First-principles data

BEEF-vdW gives the V-Nb-Mn compound VNb2Mn3 (space group I4/mmm, No. 139) a V/N of 13.6 Å3/atom. HSE06 predicts that iron aluminum germanide (FeAl6Ge2) (space group P-62m, No. 189) has a V/N of 15.8 Å3/atom. HSE06 gives the La-Zr-Sn compound La2ZrSn2 (space group Immm, No. 71) a V/N of 30.4 Å3/atom. HSE06 predicts that Cu3Ga3SiSe8 (space group P-4, No. 81) has a V/N of 22.7 Å3/atom. PBEsol gives La2AgP2O (space group C2/m) a V/N of 20.3 Å3/atom. r2SCAN gives La4Ti3O12 (space group R-3) (-2% biaxial strain in the (11-20) plane) a V/N of 12.0 Å3/atom. Experiment gives unstrained La4Ti3O12 (R-3) a volume of 12.33 Å³/atom (diffraction). PBEsol predicts that magnesium copper zinc oxide (MgCu2ZnO4) (space group Pmm2, No. 25) (33% unlike-species pairs, Pmm2 ordering) has a V/N of 10.9 Å3/atom. PBEsol gives cadmium magnesium zinc selenide (CdMg3Zn4Se8) (space group P3m1, No. 156) a V/N of 24.4 Å3/atom.